Computed values

[r2SCAN meta-GGA] B6TeO12 [Pnnm], temperature: 300: lattice thermal conductivity along c at 300 K by the Boltzmann equation in r2SCAN = 33.20 W/(m K)
[HSE06, on the structure from r²SCAN] LiTaO3 [Pnna]: electronic permittivity in HSE06 = 3.98; vs experimental value: LiTaO3 (R3c): electronic permittivity = 4.73 (single crystal, at 500 nm, in the basal plane, square of index near 500 nm, not long-wavelength limit)
[HSE06 hybrid DFT] CaLa2ZnTi2O9 [P21/c] (remark: without LO-TO splitting): highest zone-center phonon = 759 cm⁻¹
[r²SCAN+U] MnS [P63/mmc]: bulk modulus = 80 GPa; vs experimental value: MnS (Fm-3m): bulk modulus = 74 GPa (powder, X-ray diffraction in a diamond anvil cell)
[r²SCAN+U] Pt2TiO6 [P321]: formation energy = -1.53 eV per atom
[HSE06 hybrid DFT] La3Au3Bi4 [I-43d]: formation energy = -0.96 eV per atom
[r²SCAN+rVV10] RaPo [Fm-3m], temperature: 300: lattice thermal conductivity in its best direction at 300 K by the Boltzmann equation in r2SCAN = 5.97 W/(m K), mean lattice thermal conductivity with one isotope of each element at 300 K by the Boltzmann equation in r2SCAN = 5.97 W/(m K), share of the heat-carrying phonons' scattering that is by four-phonon collisions at 300 K by the Boltzmann equation in r2SCAN = 21.0 %, free path beyond which half of the heat is carried at 300 K by the Boltzmann equation in r2SCAN = 33.8 nm, lattice thermal conductivity along a at 300 K by the Boltzmann equation in r2SCAN = 5.97 W/(m K), lattice thermal conductivity along b at 300 K by the Boltzmann equation in r2SCAN = 5.97 W/(m K)
[r2SCAN meta-GGA] ZnSi2CN2 [I-4m2]: volume = 10.2 Å³ per atom
[derived from AMSET without the carriers' screening of phonons (r²SCAN's bands fitted to HSE06's, with spin-orbit coupling), and from the phonons' Boltzmann equation (r²SCAN+U)] Cu2MgO4 [I41/amd]: peak figure of merit with electrons at 600 K for the lattice scaled from 300 K = 0.070
[r²SCAN+rVV10] GeSi5 [P-3m1]: bulk modulus = 94 GPa
[r²SCAN+U, harmonic] LiIrMo3O8 [P63mc]: lowest optical phonon at Γ (negative if imaginary) by r2SCAN+U = 91 cm⁻¹, highest phonon at Γ without the LO shift by r2SCAN+U = 811 cm⁻¹, lowest phonon among the waves that double the cell (negative if imaginary) by r2SCAN+U = 56 cm⁻¹, most imaginary phonon (negative, or 0 if there is none) by r2SCAN+U = 0 cm⁻¹, top of the phonon spectrum by r2SCAN+U = 813 cm⁻¹, mean phonon frequency by r2SCAN+U = 423 cm⁻¹
[r²SCAN+rVV10] Rb3Ge2Br7 [P21/c], (1 1 0)-oriented surface: surface energy = 0.19 J/m²